## Y2ScP3 (No. 164)
r²SCAN results
volume: 21.5 Å³/atom

## Na6GaP3 (No. 2)
r²SCAN results
volume: 22.6 Å³/atom

## Ag2SbTeSe4 (C2/c)
r²SCAN results
volume: 24.3 Å³/atom

## C12H18Br6 (No. 2)
r2SCAN+rVV10 results
volume: 11.8 Å³/atom

## LaScPt2 (R-3m)
r²SCAN results
volume: 22.4 Å³/atom

## CaMgZn10 (No. 47)
r²SCAN results
volume: 16.5 Å³/atom

## Sr4Zn (No. 87)
r²SCAN results
volume: 44.7 Å³/atom

## C5H6AgNO3 (No. 4)
r2SCAN+rVV10 results
volume: 9.4 Å³/atom

## Eu4OCl6 (P63mc)
r2SCAN+rVV10 results
volume: 24.3 Å³/atom
observed: volume 25.15 Å³/atom (diffraction)

## BaLa2Ag2Sn2 (No. 166)
r²SCAN results
volume: 30.1 Å³/atom

## Fe5NiIr6 (Cmmm)
r²SCAN results
volume: 13.2 Å³/atom

## CsBiIn2Cl6 (No. 146)
r2SCAN+rVV10 results
volume: 33.6 Å³/atom